| Crystal | Symmetry | Method | B_0 [GPa] | expt. |
|---|---|---|---|---|
| BeB12N2 | R-3m, rhombohedral | r2SCAN+rVV10 | 250 | - |
| NaSr3CdAsS3 | R3m, rhombohedral | r²SCAN | 47 | - |
| calcium lanthanum oxide CaLa4O6 | C2/m, monoclinic | r²SCAN | 100 | - |
| ilmenite-type CaSnO3 | - | r²SCAN | 138 | CaSnO3 (Pnma): bulk modulus 167.2 GPa (powder, ultrasonic interferometry) |
| Co3AsO8 | C2/m, monoclinic | r2SCAN+U | 127 | - |
| Ni4FeO5 | I4/m | r2SCAN+U | 205 | - |
| NiHf11O24 | P1 | r²SCAN | 223 | - |
| barium actinium silver telluride BaAcAgTe3 | Pnma, orthorhombic | r2SCAN+rVV10 | 34 | - |
| Hg2GeSiP4 | I-4 | r²SCAN | 80 | - |
| double perovskite LiBa2ReO6 | Fm-3m, cubic | r²SCAN | 94 | - |
| intermetallic LiLa4Zn3 | I4/mmm, tetragonal | r²SCAN | 42 | - |
| BaRh4Ir4Ga6Bi2 | P4/mmm | r²SCAN | 108 | - |
| intermetallic FePt2Hg | P4/mmm, tetragonal | r²SCAN | 170 | - |
| barium germanide BaGe | P21/c, monoclinic | r²SCAN | 32 | - |
| Hf9Ta7N24 | R-3 | r²SCAN | 257 | - |
| intermetallic TiTaTc2 | Fm-3m, cubic | r²SCAN | 244 | - |